Calculated properties

[CHGNet 0.3.0 (machine-learned potential)] corundum divanadium trioxide(0001), 9.5 Å thick film: surface energy = 0.97 J/m²
[PET-MAD-S 1.6 (machine-learned potential)] titanium tantalum carbide TiTa3C3 (space group R3m, #160): elastic constant C44 = 112.6 GPa, Poisson's ratio (Hill average) = 0.259, longitudinal speed of sound in a polycrystal = 5.820 km/s, transverse speed of sound in a polycrystal = 3.317 km/s, elastic Debye temperature = 479.3 K
[optB88-vdW] TiTaCAl(11-20) (space group R3m, #160), 7.7 Å thick film: work function = 3.86 eV
[r2SCAN] Mg2SSe(11-20) (space group R3m, #160), 10.3 Å thick film: electron affinity = 3.02 eV
[r2SCAN] scandium indium nitride ScIn3N4 (space group Pm, #6), C incorporated on the N sublattice (site 3 of 4), with 12.5% carbon (remark: doubtful: the cells may be in different spin or electronic states, so their differences needn't come from the stated change): mean distance from the doped site to its 4 nearest neighbours = 2.180 Å
[PET-OMAD-S (machine-learned potential)] strontium zinc antimonide SrZn2Sb2 (space group P-3m1, #164), neutral vacant Sb site, 30-atom supercell, referenced to the pure elements: defect formation energy = 2.18 eV
[LDA] Hf-Ti compound HfTi3 (space group P4/mmm, #123): calculated band gap = 0.00 eV
[WC] B19 IrMo(100), 13.4 Å thick film (remark: doubtful: it includes the strain energy of another functional's geometry): surface energy = 2.80 J/m²
[MACE-MPA-0 (machine-learned potential)] L10 titanium monoaluminide: energy of formation = -0.42 eV per atom [measured: formation enthalpy = -72.7 kJ/mol, or -0.377 eV per atom]
[HSE06@PBE] PbSn2O3 (space group P21/m): calculated band gap = 0.72 eV
[HSE06@PBE] indium gallium aluminum oxide InGaAl2O6 (space group R3, #146), neutral Ga antisite on the In site, 40 atoms per supercell: calculated widest gap near the Fermi level = 4.515 eV, calculated gap between filled and empty levels = 4.515 eV
[optB88-vdW] Li-Mg-Pt compound LiMg2Pt (space group Fm-3m, #225), neutral vacant Mg site, 32 atoms per supercell: density of states within about 0.4 eV of the Fermi level = 0.338 states/eV per atom
[PBE] titanium tungsten silicide TiWSi4 (space group F222, #22), (110)-oriented surface, 8.2 Å thick film: mean distance to the nearest neighbour = 2.489 Å, distance between the film's outermost nuclei = 7.383 Å, shortest distance between two atoms = 2.431 Å
[PBEsol] hafnium(III) nitride(10-10) (space group P63/mmc, #194), 10.8 Å thick film: surface energy = 2.41 J/m²
[LDA] Ru-Co compound RuCo2 (space group P-3m1, #164), (0001)-oriented surface, 18.7 Å thick film: net moment = 0.90 μB per atom
[SevenNet-l3i5 (machine-learned potential)] D019 GaFe3(0001), 6.2 Å thick film: surface energy = 1.68 J/m²
[r2SCAN] Pt3Se2Te4 (space group Cm, #8), neutral vacant Te site (site 3 of 4), 27 atoms per supercell: mean outward shift of the defect site's first shell of neighbours = 0.062 Å, largest shift of a host atom = 0.146 Å
[SevenNet-l3i5+D3(BJ) (machine-learned potential)] lanthanum scandium niobium oxide LaScNb2O8 (space group I-4, #82): volume = 12.6 Å³ per atom
[PBE] GeSiO4 (space group C2221), neutral O vacancy (site 1 of 2), 24-atom cell: mean outward shift of the defect site's first shell of neighbours = -0.288 Å, largest shift of a host atom = 0.654 Å
[PBE+D3(BJ)] Ga2SeS (space group R3m, #160), sheet, layer count 2 (remark: doubtful): ionization potential = 5.44 eV
[PBEsol] GaSbP2(010) (space group Ima2, #46), 9.6 Å thick film: calculated band gap = 0.53 eV
[PET-MAD-S 1.6 (machine-learned potential)] WNbSe3Te (space group P3m1, #156), Ta incorporated on the Nb sublattice, site fraction 1/4 (remark: doubtful: it includes the strain energy of another functional's geometry): substitution energy = 0.29 eV
[PBE] lithium tantalum oxide Li5TaO5 (space group C2/m, #12), F incorporated on the O sublattice (site 2 of 3), with 20% fluorine: lattice constant a = 9.687 Å, lattice constant b = 4.074 Å, lattice constant c = 5.988 Å, mean distance from the doped site to its 6 nearest neighbours = 2.153 Å, change in volume per atom = 2.868 %
[PBEsol] HfTi3Si4 (space group Pm), neutral Ti vacancy (site 3 of 3), 32-atom cell: density of states within about 0.4 eV of the Fermi level = 0.450 states/eV per atom
[r2SCAN+D3(BJ)] InGaSSe (space group R3m), sheet, 3 layers (remark: doubtful): hole mass (harmonic mean over directions) = 3.517 m_e
[PBE] indium gallium nitride In3GaN4 (space group P3m1, #156), neutral Ga self-interstitial, 32-atom supercell, referenced to the pure elements: defect formation energy = 4.63 eV
[r2SCAN+D3(BJ)] TeSeO6 (space group C2), sheet, 1 layer: ionization potential = 9.60 eV
[HSE06] AlN (space group Fm-3m), (110) surface, 4.3 Å film: calculated band gap = 0.83 eV [measured: bulk AlN (phase not stated): band gap = 6.3 eV (5 K)]
[PBEsol] ScInN2 (space group R-3m), O substituting for N, 1 in 14: lattice constant a = 3.245 Å, lattice constant c = 15.67 Å, mean distance from the doped site to its 6 nearest neighbours = 2.338 Å, change in volume per atom = 0.232 %
[PBE+D3(BJ)] W2S3Se (space group P-6m2, #187), neutral vacant W site (site 3 of 3), 36 atoms per supercell: mean outward shift of the defect site's first shell of neighbours = 0.037 Å, largest shift of a host atom = 0.069 Å
[MACE-MPA-0+D3(BJ) (machine-learned potential)] SiGeCO2 (space group C2221, #20): volume = 12.4 Å³ per atom
[PBE] BaIr2P2 (space group I4/mmm), (101) surface, 7.5 Å film: work function = 3.88 eV